DFT results

Formula; Space group; Case; measured; Functional; Remark; Result
Nb4N5; I4/m; Sc_i defect; -; DFT (r2SCAN); with one Nb atom pushed out of its site, with the framework broken; E_b of one added Sc atom 2.63 eV
HfTi2C2; R-3m; -; -; DFT-PBEsol; -; cell volume per atom 12.8 A^3/atom
BaSrZrSnO6; F-43m; -; -; DFT (r2SCAN); -; "D_calc 6.24 g/cc; E_compound − E_competing phases 20 meV per atom; cohesive energy 6.02 eV/atom"
Na2NiVF7; Imma; -; -; hybrid DFT (HSE06); -; total magnetic moment per atom 0.00 μB per atom
monoclinic Li2ZrO3; -; -; smallest direct gap = 5.5 eV (powder, UV-vis diffuse reflectance); hybrid DFT (HSE06); -; calculated electronic band gap 5.50 eV
ZrGa2; I41/amd; -; -; BEEF-vdW; -; "D_calc 7.01 g/cc; E_compound − E_competing phases -6 meV per atom; total density of states (TDOS) at E_F 0.38 per eV per atom"
MnNiRhSn; F-43m; -; MnNiRhSn (L2_1 Heusler, Fm-3m): saturation moment per atom = 1.01 μB; DFT (r2SCAN); -; total magnetic moment per atom 1.25 μB per atom
MgCl2; Im-3m; -; MgCl2 (R-3m): band gap = 7.5 eV (estimated from Cl K X-ray emission and absorption spectra); hybrid DFT (HSE06); -; calculated smallest direct band-gap energy E_g,dir 3.60 eV
Sr3BiBr3; Pm-3m; -; -; hybrid DFT (HSE06); -; "calculated smallest direct band-gap energy E_g,dir 2.18 eV; calculated E_g (with SOC) 1.67 eV"
TiSe3; P21/m; -; -; r2SCAN+rVV10; -; "sliding energy barrier 2.18 meV Å⁻²; energy barrier for interlayer sliding at the more resistant gap if two exist 2.18 meV Å⁻²"
SrSm2Se4; I-42d; -; -; hybrid DFT (HSE06); 4f levels left out; "calculated smallest direct band-gap energy E_g,dir 2.54 eV; calculated E_g (with SOC) 2.36 eV"
Ca3Hg2Se5; I-4m2; -; -; hybrid DFT (HSE06); -; calculated electronic band gap 1.52 eV